First-principles data

Crystal & Space group & Case & Theory & Remark & Volume per atom [A^3/atom] & measured \\
\hline
PdBrCl & Cc & 1 + 1 superlattice & LDA & - & 22.6 & - \\
Nb-W-Re compound NbWRe & Cmmm, no. 65 & 1/1 superlattice & PBEsol & - & 15.8 & - \\
Mo-Ni-Pt-Ag compound Mo$_4$NiPtAg$_2$ & Pmm2, no. 25 & 1/1 superlattice & EAM (force field) & - & 16.4 & - \\
zirconium sulfocarbide MAX phase & - & - & r²SCAN & - & 15.5 & volume 15.12 Å³/atom (diffraction) \\
chromium molybdenum nitride CrMoN$_2$ & P$\bar{3}$m1, no. 164 & - & MACE-MPA-0 (machine-learned potential) & - & 9.3 & - \\
ordered Zr$_{0.5}$Ti$_{0.5}$Se$_2$ & P$\bar{3}$m1, no. 164 & - & LDA & - & 21.9 & Zr0.5Ti0.5Se2 (P2/m): volume 23.13 Å³/atom (diffraction) \\
face-centered cubic platinum & - & - & r²SCAN & - & 15.3 & volume 15.09 Å³/atom (diffraction) \\
Lu-Sc compound LuSc & P$\bar{6}$m2, no. 187 & - & PET-OMat-S (machine-learned potential) & - & 27.1 & - \\
zirconium(IV) selenide & P$\bar{3}$m1, no. 164 & - & GFN1-xTB (tight binding) & doubtful: it relaxed to a cell whose proportions differ from the given one's by over 8% & 24.4 & - \\
ordered Y$_3$Al$_{0.5}$Ga$_{0.5}$C & Fm$\bar{3}$m, no. 225 & 1/1 superlattice & PBEsol & - & 22.4 & - \\
YBiO2Cl2 & Pmm2 & 3 + 3 superlattice & LDA & - & 16.9 & - \\
ordered Mg$_{0.5}$Zn$_{0.5}$SnO$_3$ & Pm, no. 6 & 2/2 superlattice & rigid-ion Morse (force field) & - & 11.6 & - \\
ordered W$_{0.5}$Mo$_{0.5}$SeTe & P3m1, no. 156 & - & LDA & - & 21.7 & - \\
Cu-Rh compound CuRh & P$\bar{3}$m1, no. 164 & 3/3 superlattice & PBEsol & - & 12.6 & - \\
ordered GaAs$_{0.5}$P$_{0.5}$ & P$\bar{4}$m2, no. 115 & 3/3 superlattice & PBE & - & 22.2 & - \\
ordered CdS$_{0.5}$Te$_{0.25}$Se$_{0.25}$ & I$\bar{4}$2m, no. 121 & - & PBEsol & - & 27.8 & - \\
Nb$_4$CN$_2$ & I$\bar{4}$m2, no. 119 & - & PET-OMat-S (machine-learned potential) & - & 12.4 & - \\
SnPbSTe & Pm, no. 6 & 4/4 superlattice & PBE & - & 32.3 & - \\
Ni2SnBi & P-3m1 & 2 + 2 superlattice & PBEsol & - & 17.7 & - \\
HfSeTe & C2/m, no. 12 & - & PBE+D3(BJ) & - & 26.8 & - \\
Co-Pd-Ni compound CoPdNi & P3m1, no. 156 & - & EAM (force field) & - & 12.6 & - \\
ordered CoNiSi$_{1.5}$Ge$_{0.5}$ & P1, no. 1 & 2/2 superlattice & GFN1-xTB (tight binding) & - & 12.9 & - \\
wurtzite indium monoantimonide & P6$_3$mc, no. 186 & - & PBE+D3(BJ) & - & 34.7 & InSb (F-43m): volume 33.98 Å³/atom (diffraction) \\
Fe-Pt-Cu-Ni compound Fe$_2$Pt$_4$CuNi & P4/mmm, no. 123 & 1/1 superlattice & MACE-MPA-0 (machine-learned potential) & not the ground state & 13.9 & - \\